First-principles data

Cu2ZnGeTe3S (Cm), +1.2% uniaxial strain along [010]; PBEsol; volume: 24.4 Å³ per atom
PbCl4 (No. 15); PBEsol+D3(BJ); volume: 26.9 Å³ per atom; vs experimental value: volume 30.40 Å³/atom (150 K, diffraction)
Nb2Sn (No. 65); PBEsol; bulk modulus: 165 GPa
Pb2HfZrO6 (No. 1), pressure: 1.5 GPa; HSE06; volume: 14.4 Å³ per atom